Computed values

| compound | space group | system | method | remark | maximum zone-center phonon frequency (no LO-TO splitting) [cm-1] | expt. |
|---|---|---|---|---|---|---|
| monoclinic Ga$_{8}$Te$_{2}$Se$_{5}$S | Pm | - | MACE-MPA-0+D3(BJ) (machine-learned potential) | without LO-TO splitting | 291 | - |
| trigonal In$_{3}$GaTeSe$_{3}$ | P3m1 | at 2 GPa | PBE+D3(BJ) | without LO-TO splitting | 260 | - |
| zinc-blende CuCl | F-43m | +1% uniaxial strain along [001] | PBE+D4 | without LO-TO splitting | 163 | unstrained CuCl (F-43m): highest zone-centre phonon = 173 cm⁻¹ (single crystal, 80 K, Raman) |
| cubic TaSi | Fm$\bar{3}$m | - | PBEsol | without LO-TO splitting | 371 | - |
| rhombohedral Mg$_{2}$HfGeO$_{6}$ | R3 | - | MACE-MPA-0 (machine-learned potential) | without LO-TO splitting | 666 | - |
| α-Zr | P63/mmc | - | PBE | without LO-TO splitting | 149 | - |
| tetragonal CoRh$_{2}$NiAl$_{4}$ | I4mm | - | SevenNet-l3i5 (machine-learned potential) | without LO-TO splitting | 359 | - |
| tetragonal Li$_{2}$SrSnS$_{4}$ | I$\bar{4}$2m | - | r2SCAN | without LO-TO splitting | 365 | - |
| 1T-SnSe$_{2}$ | - | at 2 GPa | PBE+D3(BJ) | without LO-TO splitting | 243 | - |
| cubic BaMoO$_{3}$ | - | +1% biaxial strain in the (110) plane | MACE-MPA-0 (machine-learned potential) | without LO-TO splitting | 432 | - |
| orthorhombic Zr$_{2}$VRu$_{3}$Si$_{3}$ | Amm2 | - | SevenNet-0 (machine-learned potential) | without LO-TO splitting | 415 | - |
| rhombohedral Ti$_{3}$V$_{2}$N$_{5}$ | R$\bar{3}$m | - | PET-OMAD-S (machine-learned potential) | without LO-TO splitting | 619 | - |
| hexagonal CrSi$_{2}$ | P6$_{4}$22 | at 4.5 GPa | PBE | without LO-TO splitting | 482 | CrSi2 (P6422) at ambient pressure: highest zone-centre phonon = 456 cm⁻¹ (single crystal, 295 K, circularly polarised Raman) |
| Al2TeSe | R3m | - | PBE+D3 | without LO-TO splitting | 446 | - |
| tetragonal ScAlN$_{2}$ | P4/mmm | +1.6% biaxial strain in the (110) plane | PBE | without LO-TO splitting | 584 | - |
| HfZrSi2O8 | I-4m2 | +3% biaxial strain in the (001) plane | LDA | without LO-TO splitting | 990 | unstrained HfZrSi2O8 (alloy, I41/amd): highest zone-centre phonon = 1014 cm⁻¹ (Raman spectroscopy) |